DFT results

the zinc scandium aluminum oxide Zn2Sc3AlO8 in R-3m, #166 was studied in DFT (r2SCAN), where its volume per atom equals 11.3 Å³ per atom.

Within DFT (r2SCAN), In6PAs5 in C222, #21 (ε_biax = +3% in the (100) plane) is found to have a volume per atom of 28.7 Å³ per atom.

intermetallic Ni4AgCu in Amm2, #38 was studied in HISS (remark: doubtful), where its volume per atom equals 13.3 Å³ per atom.

Sc5Sb4S in Immm, #71 (uniaxial [010] strain of -1.6%) was studied in DFT (PBEsol), where its volume per atom equals 22.7 Å³ per atom.

Within PET-MAD-S 1.6 (machine-learned potential), the sodium gold gallium fluoride Na2AuGaF6 in C2/m, #12 is found to have a volume per atom of 14.2 Å³ per atom.

orthorhombic CsPbBr3 (uniaxial [001] strain of -2%) was studied in DFT (PBEsol), where its volume per atom equals 36.3 Å³ per atom. As measured, unstrained CsPbBr3 (Pnma) has a volume of 39.83 Å³/atom (diffraction).

Within DFT (r2SCAN), rock-salt YN in Fm-3m, #225 (ε_biax = -1.6% in the (110) plane) is found to have a volume per atom of 14.3 Å³ per atom. Measurements on unstrained YN (Fm-3m) find a volume of 14.65 Å³/atom (diffraction).

ordered Hg0.5Zn0.5S0.5Se0.5 in R3m, #160 (ε_biax = +3% in the (0001) plane) was studied in Stillinger-Weber (force field), where its volume per atom equals 24.6 Å³ per atom.

Within PET-MAD-S 1.6+D3(BJ) (machine-learned potential), C8H16N2O8S2 in P-1, #2 is found to have a volume per atom of 8.9 Å³ per atom. In the lab, it shows a volume of 9.32 Å³/atom (295 K, diffraction).

the cobalt nickel carbide CoNiC2 in Pm, #6 was studied in DFT (PBEsol), where its volume per atom equals 7.7 Å³ per atom.

Ag2GeS3 in Cc was studied in SevenNet-l3i5 (machine-learned potential), where its volume per atom equals 23.0 Å³ per atom. When Ag2GeS3 (Cmc21) is measured, the volume is 22.06 Å³/atom (diffraction).

the strontium gallium oxide Sr3Ga2O6 in I4/mmm, #139 was studied in DFT (r2SCAN), where its volume per atom equals 13.7 Å³ per atom.

CrN in I4/mmm was studied in DFT (r2SCAN), where its volume per atom equals 9.0 Å³ per atom. In experiments on CrN (Fm-3m), the volume is 8.92 Å³/atom (diffraction).

Ag2CdSnSSe3 in Amm2, #38 was studied in DFT (r2SCAN), where its volume per atom equals 27.3 Å³ per atom.

intermetallic Cu2Al3 in P-3m1, #164 (uniaxial [1-100] strain of +0.8%) was studied in PET-OMAD-S (machine-learned potential), where its volume per atom equals 14.5 Å³ per atom.

Within PET-OMat-S (machine-learned potential), Au2GeS3 in Imm2 is found to have a volume per atom of 22.6 Å³ per atom.

Within SevenNet-0 (machine-learned potential), SbSO in I4/mmm is found to have a volume per atom of 17.7 Å³ per atom.

Within MACE-MPA-0 (machine-learned potential), UGe3 in Pm-3m is found to have a volume per atom of 19.0 Å³ per atom. In experiments on it, the volume is 18.60 Å³/atom (diffraction).

Within DFT (PBEsol), ordered Hf0.5Ti0.5Cr2 in Pmma, #51 (uniaxial [100] strain of -1.5%) is found to have a volume per atom of 13.6 Å³ per atom.

Within rev-vdW-DF2, ordered Sn0.625Ge0.375O in P4mm, #99 (P4mm atomic arrangement with 50% mixed pairs) is found to have a volume per atom of 16.5 Å³ per atom.

Within DFT (PBEsol), R-Nb2O5 (ε_biax = +1% in the (010) plane) is found to have a volume per atom of 14.0 Å³ per atom. Measurements on unstrained Nb2O5 (C2/m) find a volume of 14.64 Å³/atom (diffraction).

Within PET-OMAD-S+D3(BJ) (machine-learned potential), C2ZnN2Se2 in C2/m, #12 (at a pressure of 0.5 GPa) is found to have a volume per atom of 16.9 Å³ per atom.

Ta4Rh in I4/m was studied in DFT (r2SCAN), where its volume per atom equals 17.1 Å³ per atom.

Within DFT (PBEsol), Ni3Si4 in C2/m is found to have a volume per atom of 12.4 Å³ per atom.